EV93 run on Y2NiN2 (I4/mmm), (001)-oriented surface, film thickness 11.9 Å finished: E_vac − E_F = 1.89 eV
DFT (LDA) run on Cs2TlMnCl6, film with its surfaces parallel to the (110) planes, thickness: approx. 8 Å, indexing: ordered cell, substitution: Br for outermost Cl finished: E_vac − E_F = 5.29 eV
DFT-HSE06 run on YMnAu4 (P4/mmm), (110)-oriented surface, film thickness 10.0 Å finished: E_vac − E_F = 3.99 eV
DFT-PBEsol run on W3Mo2Ni (Amm2), (010) surface, 9.7 Å film finished: E_vac − E_F = 4.29 eV
DFT-HSE06 run on VPd2Cu (P4/mmm), (110) surface, 7.7 Å film finished: E_vac − E_F = 4.50 eV
DFT-HSE06 run on YNi4GaAl2 (R-3m), (11-20)-oriented surface, film thickness 4.0 Å finished: E_vac − E_F = 4.29 eV
DFT-PBEsol run on MgSc2Ni (P4/mmm), (110)-oriented surface, film thickness 9.0 Å finished: E_vac − E_F = 3.44 eV
DFT-HSE06 run on Y3Ag2Al (P-3m1), (10-10)-oriented surface, film thickness 17.5 Å finished: E_vac − E_F = 2.91 eV
DFT-PBEsol run on YIr2O6 (P-31m), (11-20)-oriented surface, film thickness 5.2 Å (remark: not the ground state; doubtful) finished: E_vac − E_F = 5.57 eV
SG4 run on Rh4PdAl5 (P4/mmm), (110)-oriented surface, film thickness 4.2 Å finished: E_vac − E_F = 4.79 eV
HSEsol run on SrIrSi (P4/nmm), (100)-oriented surface, film thickness 10.2 Å finished: E_vac − E_F = 3.23 eV
DFT-PBEsol run on Pd8In (I4/mmm), (110)-oriented surface, film thickness 11.8 Å finished: E_vac − E_F = 5.12 eV
DFT-HSE06 run on Ag5Al6 (C2/m), (001) surface, 13.3 Å film finished: E_vac − E_F = 4.43 eV
DFT-PBEsol run on iridium monosilicide (P21/c), (010)-oriented surface, film thickness 20.5 Å finished: E_vac − E_F = 4.77 eV [expt.: IrSi (Pnma): work function = 5.08 eV (photoemission in UHV)]
DFT-PBEsol run on AuPd2InSn2, film with its surfaces parallel to the (10-10) planes, thickness: approx. 12 Å, indexing: ordered cell, substitution: Pb for outermost Sn (remark: doubtful: the cells may differ in a second way, such as a distortion that only some of them made, so their differences needn't come from the stated change) finished: E_vac − E_F = 4.01 eV
DFT-HSE06 run on BaZnBiSb (I4/mmm), (100)-oriented surface, film thickness 9.1 Å finished: E_vac − E_F = 3.63 eV